Calculated properties

compound; symmetry; case; functional; remark; result; observed
C; Fd-3m; -; non-SCC DFTB+LJ (tight binding); -; mean atomic volume 5.8 Å^3/atom; volume 5.67 Å³/atom (diffraction)
tetragonal WSi2; I4/mmm; (100) facet, t_film = 9.7 Å; PET-OMat-S (machine-learned potential); -; surface energy per unit area 2.56 J/m2; -
In2SbI; P63mc; sheet, 1 layer thick; HSE06@PBE; doubtful; valence band maximum below the vacuum level 4.98 eV; -
Ba2InBi; Amm2; (010) facet, t_film = 8.0 Å; DFT-PBE; -; "mean distance to the closest neighbouring atom 3.353 Å; extent of the slab's atomic coordinates along the surface normal 5.314 Å; minimum interatomic distance 3.073 Å"; -
Ga2PSb; R3m; neutral H interstitial (H_{i}), 28-atom supercell, elemental reference states; DFT-PBE; -; formation energy 1.07 eV; -
Rb2PdAgF6; I4/mmm; -; DFT-PBEsol; -; K0 53 GPa; -
Cu2ZnGeTe4; I-4; Al-for-Zn substitution (Al_{Zn}), 1-in-5 replacement; DFT-PBEsol; doubtful; substitution energy 0.10 eV; -
Ca2CuO3; -; (001) film, approximately 12 Å thick; DFT-PBE; doubtful; density of states within about 0.2 eV of the Fermi energy 0.121 states/eV per atom; -
orthorhombic PdSn; -; (100) facet, t_film = 6.1 Å; rev-vdW-DF2; doubtful: it includes the strain energy of another functional's geometry; surface energy per unit area 1.15 J/m2; -
BAs; P-6m2; sheet, 1 layer thick; HSE06@PBE; -; valence band maximum below the vacuum level 5.11 eV; -
C15 YRh2; -; -; PW91; -; density of states within about 0.4 eV of the Fermi energy 0.692 states/eV per atom; -
wurtzite GaSb; -; (10-10) facet, t_film = 14.9 Å; HSE06@PBE; -; computed bandgap 0.90 eV; GaSb (P63mc): band gap 0.84 eV (nanostructure, monochromated valence EELS onset)
TiSn2Se6; P-3m1; neutral vacant Se site (Va_{Se}) (site 1 of 3), cell size N_atoms = 36; PBE+D3(BJ); doubtful: the cells may differ in a second way, such as a distortion that only some of them made, so their differences needn't come from the stated change; "mean outward relaxation of the nearest neighbours around the defect 0.006 Å; largest atomic shift in the host crystal 0.639 Å"; -
Ba2SO5; C2/m; -; DFT-PBEsol; doubtful: it includes the strain energy of another functional's geometry; formation enthalpy -2.42 eV per atom; -
Cu2SO4; Fddd; neutral S-on-Cu antisite (S_{Cu}), 28-atom supercell, elemental reference states; MACE-MPA-0+D3(BJ) (machine-learned potential); -; formation energy 0.66 eV; -
Al2NP; R3m; In-for-Al substitution (In_{Al}) (4-fold site), 1-in-14 replacement; PBE+D3(BJ); -; substitution energy 2.20 eV; -